Computed values

Formula  Symmetry  Theory  Remark  Atomic volume [A^3/atom]  measured
rhombohedral CsLaS2  R-3m, #166  DFT (r2SCAN)  -  32.9  -
ScHfP2  R-3m  PET-MAD-S 1.6 (machine-learned potential)  -  18.3  -
triclinic Al3Ga5N4P4  P1, #1  DFT (PBEsol)  doubtful: it relaxed to a cell whose proportions differ from the given one's by over 8%  15.1  -
hexagonal Sc2InN  P63/mmc, #194  DFT (PBEsol)  -  16.7  -
rhombohedral FrYS2  R-3m, #166  hybrid DFT (HSE06)  -  29.8  -
hexagonal close-packed elemental barium  -  MACE-MPA-0 (machine-learned potential)  -  63.2  Ba (Im-3m): volume 63.44 Å³/atom (300 K, diffraction)
monoclinic Li5ZnCu  C2, #5  DFT (r2SCAN)  -  15.2  -
SrGeOSe2  P212121  hybrid DFT (HSE06)  -  25.4  -
Ge3Te4  R-3m  r²SCAN+rVV10  -  27.4  -
tetragonal Hf3ZrTi2Ni2  I4mm, #107  DFT (PBEsol)  -  17.3  -
hexagonal YSeF (yttrium selenide fluoride)  P63/mmc, #194  r²SCAN+D3(BJ)  -  21.2  YSeF (Pnma): volume 21.28 Å³/atom (diffraction)
monoclinic K2FeNiCl6  C2, #5  DFT (PBEsol)  -  26.2  -